Calculated properties

ordered Mg₀.₅Zn₀.₅O (Cm), -1.2% uniaxial strain parallel to [010] by SevenNet-0 (machine-learned potential) → strain-induced change in total energy 0.665 meV per atom, uniaxial stress σ (positive in tension) -1.450 GPa
Ga2CCl2 (P-3m1) by r2SCAN+rVV10 → minimum optical phonon frequency ω_min at the Γ point (imaginary modes negative) 69.37 cm^-1
CdI2-type HfSe₂ by PBE0 → calculated E_gap 1.57 eV; vs experiment: band gap 1.13 eV
C1 W1 Zr1 (P3m1) by PET-OMAD-S (machine-learned potential) → E_f -0.41 eV atom⁻¹
Co6 Ta1 W1 (Fm-3m) by GGA-PBEsol → volume 11.3 Å^3/atom
In2 S1 (Pn-3m) by GGA-PBE (remark: doubtful: it includes the strain energy of another functional's geometry) → E_f 0.35 eV atom⁻¹
Ge2 Hf1 O8 Si1 (Pmmm) by r²SCAN (remark: doubtful: it includes the strain energy of another functional's geometry) → E_f -2.47 eV atom⁻¹
ordered Zr₀.₁₂₅Ti₀.₈₇₅Si (Amm2), (100) biaxial strain, ε = -1.6% by GGA-PBEsol → volume 14.5 Å^3/atom
ordered In₀.₅Ga₁.₅O₃ (Cm), -3% uniaxial strain parallel to [100] by GFN1-xTB (tight binding) → volume 11.7 Å^3/atom
CuAu-type CuInSe₂ by WC (remark: without LO-TO splitting) → highest Γ-point phonon frequency 208 cm^-1; vs experiment: CuInSe2 (I-42d): highest zone-centre phonon 212 cm⁻¹ (unpolarised far-infrared reflectivity)
As4 Ba1 O12 Sr1 (P2/m) by MACE-MPA-0+D3(BJ) (machine-learned potential) (remark: without LO-TO splitting) → highest Γ-point phonon frequency 726 cm^-1
Ge6 S1 Se2 Te3 (C2), (001) biaxial strain, ε = +1% by GGA-PBE → volume 25.8 Å^3/atom
F6 Mn1 Rb3 (P-1) by r²SCAN → net spin moment 0.40 μB/atom
Bi2 S3 (R-3m) by PBE+D3(BJ) → G_VRH 24.20 GPa, Hill-averaged Young's modulus 59.94 GPa, C11 95.35 GPa, C12 27.06 GPa, C13 21.93 GPa; vs experiment: Bi2 S3 (Pnma): Young's modulus 41.5 GPa
In4AlGaSe3S3 (Cm), -1% biaxial strain in the (001) plane by LDA → calculated E_gap 1.29 eV
Ca1 O3 Ti1 (P4mm) by PBE+U → calculated lowest direct band-gap energy E_dir 3.050 eV; vs experiment: Ca1 O3 Ti1 (orthorhombic perovskite, Pnma): smallest direct gap 3.5 eV (Gamma-Gamma, approximate)
C3 Pb1 (P-4m2), constrained to the GeC₃ lattice by GGA-PBE → DOS near EF (about ±0.2 eV) 0.037 states/eV per atom, C11 621.6 GPa, C12 309.2 GPa, C13 419.1 GPa, C33 707.7 GPa, C44 -43.83 GPa
ScAl3C3 (P63/mmc), +2.25% biaxial strain in the (0001) plane, other dimensions held by r²SCAN → minimum optical phonon frequency ω_min at the Γ point (imaginary modes negative) -57.25 cm^-1
ordered GeTe₀.₂₅Se₀.₇₅ (R3m), +1.2% uniaxial strain parallel to [0001] by GGA-PBEsol → mean transverse strain ε_trans -0.252 %
Mg2 O6 Si1 Sn1 (R3) by SevenNet-0 (machine-learned potential) → K0 158 GPa
O9 Pb2 Sr1 Zr3 (Amm2) by GGA-PBEsol → E_f -2.83 eV atom⁻¹
GeSnSe4 (P-3m1), on the lattice of TaSnSe4 by PBE+D3(BJ) → calculated E_gap 0.00 eV
Ga1 In1 N3 Sc1 (P3m1) by LDA → E_f -1.05 eV atom⁻¹
Al2 Nb1 O8 Ta1 (C2/m) by MACE-MPA-0 (machine-learned potential) → G_VRH 106.1 GPa, Hill-averaged Young's modulus 270.2 GPa